{"compound": "fcc Au(1 1 1)", "system": "11.8 Å film", "experiment": "work function 5.26 eV (fcc, single crystal, (111) face)", "method": "r²SCAN+D3(BJ)", "work function [eV]": 5.2}
{"compound": "ZrTi2N3", "space_group": "P-3m1", "system": "(10-10) surface, 8.0 Å film", "method": "DFT-PBEsol", "work function [eV]": 4.0}
{"compound": "FeRh", "system": "(110) film, about 8 Å thick", "method": "DFT-PBE", "work function [eV]": 4.8}
{"compound": "PdSeS(0 0 1)", "space_group": "P2₁/c, monoclinic", "system": "8.4 Å film", "method": "DFT-PBE", "work function [eV]": 4.8}
{"compound": "MnCoPdNi(1 1 0)", "space_group": "Pmm2, orthorhombic", "system": "8.5 Å film", "method": "revPBE", "work function [eV]": 4.4}
{"compound": "ScInN₂", "system": "(110) film, about 9 Å thick ({100} on the underlying cubic axes), with Y for the outermost Sc", "method": "DFT-PBEsol", "work function [eV]": 3.4}
{"compound": "IrNi₂Cu(1 1 0)", "space_group": "Pmmm, orthorhombic", "system": "8.5 Å film", "method": "DFT-PBE", "work function [eV]": 5.2}
{"compound": "Mg₂Ag", "system": "(001) film, about 10 Å thick, with Cd for the outermost Mg", "method": "DFT-r2SCAN", "work function [eV]": 3.8}
{"compound": "C", "space_group": "R3̄m, rhombohedral", "system": "sheet, 3 layers", "experiment": "C (graphene): work function 4.5 eV (monolayer, undoped)", "method": "DFT (LDA)", "remark": "doubtful", "work function [eV]": 4.6}
{"compound": "α-Fe(1 1 1)", "system": "5.6 Å film", "experiment": "work function 4.81 eV ((111) face)", "method": "AM05", "work function [eV]": 3.6}
{"compound": "NbMo(0 1 0)", "space_group": "Cmmm, orthorhombic", "system": "4.6 Å film", "method": "DFT-r2SCAN", "work function [eV]": 4.5}
{"compound": "CuMgS₂(1 0 0)", "space_group": "C2/m, monoclinic", "system": "6.7 Å film", "method": "DFT-PBEsol", "work function [eV]": 5.3}
{"compound": "MoAl₁₂(0 0 1)", "space_group": "Im3̄, cubic", "system": "11.4 Å film", "method": "DFT (LDA)", "work function [eV]": 4.0}
{"compound": "orthorhombic TiNiSi(0 0 1)", "system": "10.5 Å film", "method": "DFT (LDA)", "work function [eV]": 3.8}
{"compound": "NbMoSe₄", "space_group": "Pmma, orthorhombic", "system": "sheet, 1 layer", "method": "PBE+D3(BJ)", "work function [eV]": 5.4}
{"compound": "Cu3Al2", "space_group": "C2/m", "system": "(001) surface, 4.2 Å film", "method": "DFT-PBEsol", "work function [eV]": 4.5}
{"compound": "ZrNiAl(101̄0)", "space_group": "P6̄2m, hexagonal", "system": "6.0 Å film", "method": "DFT (LDA)", "work function [eV]": 3.4}
{"compound": "orthorhombic RuB₂(1 0 0)", "system": "5.7 Å film", "method": "DFT-r2SCAN", "work function [eV]": 5.1}
{"compound": "AgIn", "space_group": "C2/m", "system": "(100) surface, 9.6 Å film", "method": "DFT-PBE", "work function [eV]": 4.0}
{"compound": "NbW₃Te₃SSe₄", "system": "sheet", "method": "DFT-r2SCAN", "remark": "doubtful", "work function [eV]": 5.1}
{"compound": "RuNiAl2", "space_group": "P4/mmm", "system": "(110) surface, 6.3 Å film", "method": "DFT-PBEsol", "work function [eV]": 4.9}
{"compound": "NbRu₂Al(1 1 0)", "space_group": "P4/mmm, tetragonal", "system": "6.5 Å film", "method": "DFT-PBEsol", "work function [eV]": 4.5}
{"compound": "TiW₂(112̄0)", "space_group": "P3̄m1, trigonal", "system": "8.9 Å film", "method": "DFT-PBEsol", "work function [eV]": 4.7}
{"compound": "SbGaSe₂Te", "space_group": "C2/m, monoclinic", "system": "sheet, 1 layer", "method": "DFT (LDA)", "work function [eV]": 5.5}
{"compound": "IrCuAl₂", "system": "(110) film, about 8 Å thick, with Ti for the outermost Al", "method": "DFT-PBEsol", "work function [eV]": 4.3}
{"compound": "LaCuO3", "space_group": "R-3c", "system": "(11-20) surface, 11.0 Å film", "method": "DFT-r2SCAN", "remark": "doubtful: the cells may differ in a second way, such as a distortion that only some of them made, so their differences needn't come from the stated change", "work function [eV]": 6.1}
{"compound": "ZrSnS₂Te₂", "system": "sheet", "method": "DFT-r2SCAN", "work function [eV]": 5.5}
{"compound": "HfZr₂CN₂(0 0 1)", "space_group": "Immm, orthorhombic", "system": "9.8 Å film", "method": "DFT-r2SCAN", "work function [eV]": 2.3}
{"compound": "MgAl₂Si₂", "system": "(11-20) film, about 8 Å thick (on the ordered crystal's own axes), with Tl for the outermost Al", "method": "DFT-HSE06", "remark": "doubtful", "work function [eV]": 3.9}
{"compound": "GeIn₂Te₄", "system": "Cl-for-Te substitution (6-fold site) in a sheet, 6.25% Cl", "method": "WC", "remark": "doubtful", "work function [eV]": 5.0}
{"compound": "Mn₃S₂Se(0 1 0)", "space_group": "Immm, orthorhombic", "system": "7.3 Å film", "method": "DFT (LDA)", "work function [eV]": 4.2}
{"compound": "Bi2Te3-type In₂Te₃", "system": "sheet, 2 layers", "method": "PBE+D4", "work function [eV]": 5.2}